First-principles data

Cs5S2F (C2/c) by r2SCAN+rVV10 shifted to the HSE06 gap → refractive index at 589 nm (at 19° from a) 1.93, refractive index at 589 nm (at 16° from c) 1.98, refractive index at 589 nm (along b) 1.99
SrCa2Ag (Pnma) by r2SCAN meta-GGA → states at the Fermi level per eV per atom of its element (Sr 4d) 0.81, states at the Fermi level per eV per atom of its element (Ca 3d) 0.54, states at the Fermi level per eV per atom of its element (Ag 4d) 0.022
Li2Sc2NpS6 (C2/m), 237Np Mössbauer resonance by r2SCAN meta-GGA → isomer shift against NpAl2 (Np) -5 mm/s
CrUSe4 (P2/m) by r2SCAN+rVV10 → electrons per atom (filled shells, Cr 3d) 4.7, band centre from the valence band top (filled shells, Cr 3d) -1.80 eV, electrons per atom (filled shells, U 6d) 2.6, electrons per atom (filled shells, U 5f) 2.8, band centre from the valence band top (filled shells, U 5f) -0.65 eV, electrons per atom (filled shells, Se 4p) 4.3
Pd3ScO6 (Cmmm) by r2SCAN meta-GGA → volume 11.4 Å³/atom
C11H11ClN2O6S (P-1) by r2SCAN+rVV10 → electron mass (at 15° from [111]) 4.6 m_e, electron mass (at 29° from the normal to the bc plane) 7.2 m_e, electron mass (at 30° from the normal to the ac plane) 27 m_e
Cu2InVS4 (Ama2) by r2SCAN meta-GGA → quadrupole coupling size (V) 0.808 MHz, highest NQR line (V) 0.170 MHz
Sc2Cr4Ga3C3 (C2/c) by r2SCAN meta-GGA → resistivity times mean free path along worst axis 56.5 ×10⁻¹⁶ Ω m²
Rb3PdF6 (P21/c) by r2SCAN meta-GGA → calculated least direct gap 1.26 eV
EuNiF5 (C2/c) by r2SCAN+U → electron mass (normal to the bc plane) 7.5 m_e
MgCdMnCl6 (P42nm) by r2SCAN+U → magnetic moment 0.00 μB/atom
C12H24MnN10O8 (P-1) by r2SCAN+rVV10 → mean Bader charge (Mn) 1.58 e, mean Bader charge (C) 0.36 e, mean Bader charge (O) -1.29 e, mean Bader charge (N) -0.64 e, mean Bader charge (H) 0.45 e
La2Pt3InAl4 (P-4m2) by r2SCAN meta-GGA → interband ε2 (0.5 eV) 69, interband ε2 (0.75 eV) 41, interband ε2 (1 eV) 27, interband ε2 (1.25 eV) 22, interband ε2 (1.5 eV) 24, interband ε2 (2 eV) 14
LiHCO3 (P-1) by r2SCAN+rVV10 → volume 9.5 Å³/atom
SrZnTi2O6 (C2/c) by r2SCAN meta-GGA → electron effective mass 4.40 m_e
GaMo4Te4Se4 (F-43m) by HSE06 hybrid DFT → calculated band gap 0.92 eV
Sn2AsTe (R-3m) by r2SCAN+rVV10 → plasma frequency 6.41 eV, rms Fermi velocity 8.55 ×10⁵ m/s, resistivity times mean free path 11.2 ×10⁻¹⁶ Ω m², lowest plasma frequency 5.87 eV, highest plasma frequency 6.67 eV, resistivity times mean free path along best axis 10.4 ×10⁻¹⁶ Ω m²
Rh4CuGa5 (P4/mmm) by r2SCAN meta-GGA → electrons per atom (filled shells, Ga 4p) 2.1, band centre from the Fermi level (filled shells, Ga 4p) -4.84 eV
Fr2NaMoF6 (Fm-3m) by HSE06 hybrid DFT → sizes of the largest moments within atomic spheres (Mo) 1.77 μB
ZnTe (P63mc) by r2SCAN+rVV10 shifted to the HSE06 gap → refractive index at long wavelengths 2.72, electronic permittivity 7.41, refractive index at 589 nm 2.99, birefringence at long wavelengths 0.005, birefringence at 589 nm 0.001, onset of direct absorption at 1 per μm 2.37 eV [experimental value: ZnTe (F-43m): refractive index = 2.76 (at 1240 nm, 298 K), electronic permittivity = 7.28]
K3(HF)2(HSO4)(SO4) (C2) by r2SCAN meta-GGA → volume 13.5 Å³/atom
perovskite CaMnO3 (Pnma) by r2SCAN+U → elastic constant (C44) 117 GPa, elastic constant (C55) 117 GPa, elastic constant (C66) 129 GPa
Li2U2ZrS6 (C2/m) by r2SCAN meta-GGA → sizes of spin moments (with spin-orbit coupling, U) 2.24 μB, sizes of spin moments (with spin-orbit coupling, Zr) 0.26 μB, net spin moment (with spin-orbit coupling) 5.77 μB per formula unit
Ba3In2Sn7 (R-3m) by r2SCAN meta-GGA → formation energy -0.41 eV/atom
Ru2AgZn9 (P4/mmm) by r2SCAN meta-GGA → shear modulus 48.8 GPa, Young's modulus 130 GPa, Poisson ratio 0.34, density 8.96 g/cm³, hydrostatic bulk modulus 132 GPa, universal anisotropy index 2.0
NaGe3As3 (Pmc21) by r2SCAN+rVV10 → band centre from the valence band top (filled shells, As 4p) -2.83 eV
SrCuCmSe3 (Cmcm) by r2SCAN+rVV10 → electron effective mass 0.73 m_e
Cu2InAlSe2S2 (P1) by r2SCAN meta-GGA → elastic constant (C44) 41.1 GPa, elastic constant (C55) 41.1 GPa, elastic constant (C66) 38.9 GPa, elastic constant (C14) 0.0 GPa, elastic constant (C15) 0.3 GPa, elastic constant (C16) 0.5 GPa
LaY2ScSe6 (R3) by HSE06 hybrid DFT → calculated band gap 2.72 eV
CaCuScTeSe2 (Cmcm) by r2SCAN shifted to the HSE06 gap → refractive index at long wavelengths 2.87, electronic permittivity 8.23, refractive index at 589 nm 3.48, birefringence at long wavelengths 0.229, birefringence at 589 nm 0.799, onset of direct absorption at 1 per μm 1.25 eV
TiRhAuZn (P4mm) by r2SCAN meta-GGA → reflectance (450 nm) 49 %, reflectance (550 nm) 50 %, reflectance (633 nm) 56 %, reflectance (650 nm) 57 %
EuMg2Cu9 (P63/mmc) by r2SCAN meta-GGA → bulk modulus 103 GPa